{"compound": "MoN2V", "space_group": "Pmma", "method": "r2SCAN", "lattice parameter a [Å]": 5.482, "b-axis lattice constant [Å]": 2.806, "c-axis lattice parameter [Å]": 4.858, "density ρ [g/cm³]": 7.772, "nearest-neighbor distance averaged over all atoms [Å]": 2.103}
{"compound": "CuAuLi8", "space_group": "I41/a", "system": "-1% biaxial strain in the (001) plane", "method": "optPBE-vdW", "average volume per atom [Å³ per atom]": 15.9}
{"compound": "Al8As3Sb5", "space_group": "R3m", "system": "at 8 GPa", "method": "r2SCAN", "average volume per atom [Å³ per atom]": 24.3}
{"compound": "2H-TaSe2", "space_group": "P63/mmc", "system": "-2% uniaxial strain along [11-20]", "method": "rVV10", "density of states N(E) averaged over approximately EF ± 0.2 eV [states/eV per atom]": 0.853, "strain energy Es [meV/atom]": 3.753, "longitudinal stress in uniaxial tension (+) or compression (−) [GPa]": -2.719}
{"compound": "Mo3Se8W", "space_group": "P-6m2", "method": "HSE06+D3(BJ)", "remark": "doubtful: it includes the strain energy of another functional's geometry", "ΔHf [eV atom⁻¹]": -0.71}
{"compound": "gadolinium vanadate (GdVO4)", "space_group": "I41/amd", "system": "-1.6% [001] uniaxial strain", "method": "r2SCAN", "maximum local spin moment [Bohr magnetons]": 6.751, "strain energy Es [meV/atom]": 3.146, "longitudinal stress in uniaxial tension (+) or compression (−) [GPa]": -4.429}
{"compound": "CuInSe3Zn", "space_group": "Cm", "method": "HSE06", "computed VBM–CBM gap [eV]": 0.43}
{"compound": "C6H10Cl4N4Sn", "space_group": "P-1", "method": "HSE06+D3", "computed lowest direct bandgap [eV]": 2.568}
{"compound": "In2S3Se3Zr2", "space_group": "Pm", "system": "+2% (001) biaxial strain", "method": "r2SCAN", "density of states N(E) averaged over approximately EF ± 0.2 eV [states/eV per atom]": 0.609, "average in-plane stress (σxx + σyy)/2 (tensile > 0) [GPa]": 1.008}
{"compound": "CuLuS2SeSr", "space_group": "Cmcm", "method": "PBEsol", "average electron effective mass [m0]": 0.66}
{"compound": "BrLaO2Sr", "space_group": "I4mm", "method": "r2SCAN", "average volume per atom [Å³ per atom]": 22.7}
{"compound": "Cs4S3Se2Te", "space_group": "Cc", "system": "P1 site ordering, fraction of unlike pairs = 38%", "method": "HSE06", "remark": "doubtful: a label or description may not fit the structure that was computed", "ΔHf [eV atom⁻¹]": -0.87}
{"compound": "AuBiCs2", "space_group": "Cmcm", "method": "PBEsol", "average electron effective mass [m0]": 0.21}
{"compound": "Ga2InN4Sc", "space_group": "Pmm2", "method": "HSE06", "ΔHf [eV atom⁻¹]": -0.67}
{"compound": "Mn4P3", "space_group": "C2/m", "system": "under 9 GPa", "method": "r2SCAN", "density of states N(E) averaged over approximately EF ± 0.4 eV [states/eV per atom]": 0.465, "spin polarization ratio near the Fermi energy [%]": -17.56, "maximum local spin moment [Bohr magnetons]": 2.918}
{"compound": "Al5Mn2Zr", "space_group": "I4/mmm", "method": "PBEsol", "computed VBM–CBM gap [eV]": 0.00}
{"compound": "Ba2Li6In", "space_group": "P-3m1", "system": "+1.5% uniaxial strain along [0001]", "method": "HISS", "average volume per atom [Å³ per atom]": 29.8}
{"compound": "tantalum trialuminide (TaAl3)", "space_group": "Fm-3m", "experiment": "TaAl3 (I4/mmm): formation enthalpy = -26.1 kcal/mol, or -0.283 eV/atom (298 K)", "method": "RPA@r²SCAN", "ΔHf [eV atom⁻¹]": 0.24}
{"compound": "Ga2Ir3Sr", "space_group": "P6/mmm", "method": "r2SCAN", "lattice parameter a [Å]": 5.612, "c-axis lattice parameter [Å]": 3.906, "density ρ [g/cm³]": 12.53, "nearest-neighbor distance averaged over all atoms [Å]": 2.655, "min. Ga–1NN distance [Å]": 2.537, "longest Ga–neighbour distance in the first coordination sphere [Å]": 2.537}
{"compound": "diphosphorus triselenide (P2Se3)", "space_group": "P-3m1", "method": "MACE-MPA-0+D3(BJ) (machine-learned potential)", "softest optical mode frequency at q = 0 (negative if unstable) [1/cm]": 70.33}
{"compound": "SbAl4PAs4", "space_group": "Imm2", "method": "PET-OMAD-S (machine-learned potential)", "average volume per atom [Å³ per atom]": 24.1}
{"compound": "Co3Ni3Pt2", "space_group": "R3m", "method": "r2SCAN", "magnetization M [μB/atom]": 1.12}
{"compound": "Mg3Mn3Se2Te4", "space_group": "P3m1", "method": "TASK", "maximum local spin moment [Bohr magnetons]": 4.570}
{"compound": "AuNb2", "space_group": "I4/mcm", "method": "r2SCAN", "average volume per atom [Å³ per atom]": 18.3}
{"compound": "andalusite (Al2O5Si)", "system": "under 4 GPa", "experiment": "Al2O5Si (andalusite, Pnnm) at ambient pressure: refractive index = 1.64 (at 589 nm)", "method": "PBEsol", "E_onset (α = 10 μm⁻¹) [eV]": 7.014, "R at 589 nm [%]": 6.840, "index of refraction at 589 nm": 1.708, "extinction coefficient κ (λ = 589 nm)": 0.000, "index of refraction at 193 nm": 1.963, "extinction coefficient κ (λ = 193 nm)": 0.086}
{"compound": "AsNb3P3Ta", "space_group": "Cm", "system": "-3% (001) biaxial strain", "method": "r2SCAN", "longest Ta–neighbour distance in the first coordination sphere [Å]": 2.588, "(001) out-of-plane strain [%]": 2.568}
{"compound": "InNaSnTe4", "space_group": "I-4", "method": "PBEsol", "ΔHf [eV atom⁻¹]": -0.33}
{"compound": "scheelite-type strontium molybdate", "system": "under 12 GPa", "experiment": "SrMoO4 (I41/a) at ambient pressure: volume = 14.64 Å³/atom (298 K, diffraction)", "method": "MACE-MPA-0 (machine-learned potential)", "average volume per atom [Å³ per atom]": 13.5}
{"compound": "NaCl-type tin monoselenide", "experiment": "volume = 27.27 Å³/atom (diffraction)", "method": "MACE-MPA-0 (machine-learned potential)", "average volume per atom [Å³ per atom]": 27.6}
{"compound": "PdPtTe4", "space_group": "Pca21", "method": "revTPSS", "remark": "doubtful: it includes the strain energy of another functional's geometry", "ΔHf [eV atom⁻¹]": -0.25}
{"compound": "Al5As4Sb", "space_group": "I-4", "method": "PET-OMAD-S (machine-learned potential)", "B0 [GPa]": 63}
{"compound": "Ti3Se4Te2", "space_group": "P3m1", "system": "at 3 GPa", "method": "r²SCAN+D3(BJ)", "average volume per atom [Å³ per atom]": 22.8}